Simulation summary

PBE run on ZnSnO3 (space group Cm) finished: E_f = -1.37 eV/atom
HSE06@PBE run on Li2TaSbO6 (space group R-3) finished: calculated min. direct gap = 5.324 eV
PBE+D3(BJ) run on hafnium tetrachloride (HfCl4) (space group No. 13), -0.75% isotropic strain within the (001) plane finished: elastic strain energy = 0.422 meV per atom, average in-plane stress (σ_xx + σ_yy)/2 (tensile > 0) = -0.173 GPa
RPBE run on cubic diamond (carbon) finished: volume per atom = 5.8 Å^3/atom; vs observed: volume = 5.67 Å³/atom (313 K, diffraction)
PBE+D3(BJ) run on Sn3SSe5 (space group No. 156) finished: m_h* (harmonic average over directions) = 0.617 m₀
HSEsol run on alpha-NaOH (space group Cmcm), -0.5% uniaxial strain along [100] finished: calculated bandgap energy = 4.42 eV
r2SCAN run on Pd3HgC (space group No. 221) finished: electronic DOS in a window of about ±0.2 eV centered on the Fermi energy = 0.677 states/eV per atom
rev-vdW-DF2 run on rubidium (Rb) (space group No. 229) finished: electronic DOS in a window of about ±0.2 eV centered on the Fermi energy = 0.885 states/eV per atom, average Fermi velocity = 7.375 10⁵ m/s
r2SCAN run on CoMn2ReO6 (space group No. 2) finished: maximum site-projected spin moment = 4.470 μB
MACE-MPA-0 (machine-learned potential) run on ScCu3In2O6 (space group No. 12), uniaxial strain ∥ [100]: -1.5% finished: elastic strain energy = 1.632 meV per atom, uniaxial normal stress (compression negative) = -2.438 GPa
MACE-MPA-0 (machine-learned potential) run on W2MoSi6 (space group No. 21), P = 16 GPa finished: volume per atom = 12.8 Å^3/atom
PBE+U run on MgTiO3 (space group P4mm) finished: CBM effective mass = 0.52 m₀